Formula & Symmetry & Case & Functional & Remark & Result & observed \\
\hline
trigonal Al2Ca2Se5 & P-3m1, trigonal & - & vdW-DF3-opt1 & - & volume 25.5 Å³/atom & - \\
orthorhombic N2O & Pnma, orthorhombic & pressurized to 4 GPa & rVV10 & - & volume 11.9 Å³/atom & - \\
RuAl & Cmme & - & r2SCAN & - & theoretical VBM–CBM gap 0.00 eV & RuAl (Pm-3m): band gap 0 eV (metallic, no gap) \\
RbMgAgTe2 & I-4m2 & - & PET-OMAD-S+D3(BJ) (machine-learned potential) & - & volume 28.4 Å³/atom & - \\
monoclinic HgCsBrCl2 & P21/m, monoclinic & - & r2SCAN & doubtful & harmonic average of the effective mass of holes over crystal directions 2.584 mₑ & - \\
hexagonal Sc2AgRbS4 & P-6m2, hexagonal & - & r2SCAN & - & theoretical density 3.904 g/cm^3; average nearest-neighbor distance 2.714 Å; a-axis length 3.793 Å; length of lattice vector c 14.05 Å; mean distance between the silver site and the 6 closest atoms 2.831 Å & - \\
tetragonal GaW2P & P4mm, tetragonal & - & RPA@r2SCAN & - & E_form -0.09 eV atom⁻¹ & - \\
hexagonal BeNaP & P-6m2, hexagonal & - & PET-OMAD-S (machine-learned potential) & - & volume 17.1 Å³/atom & - \\
monoclinic Mo2WSTe5 & Cm, monoclinic & - & rVV10 & - & conduction-band effective mass 0.65 mₑ & - \\
tetragonal AuNb7 & P4/mmm, tetragonal & pressurized to 4 GPa & HSE06 & - & volume 17.4 Å³/atom & - \\
rhombohedral ordered In0.8Al0.2As0.8Sb0.2 & R3m, rhombohedral & +1.5% [1-100]/[11-20] shear strain & HISS & - & theoretical smallest direct gap 0.879 eV; E_strain 0.740 meV atom⁻¹; shear stress component 0.564 GPa & - \\
L10 PtFe & - & pressurized to 6 GPa & OFR2 & - & density of states N(E) averaged over approximately EF ± 0.2 eV 0.586 states/eV per atom; average Fermi velocity 5.578 10⁵ m/s; spin polarization near the Fermi level -36.69 %; largest local magnetic moment (spin contribution) 2.918 Bohr magnetons & PtFe (P4/mmm): ordered moment 2.8 μB (for Fe, by neutron diffraction, on a bulk sample) \\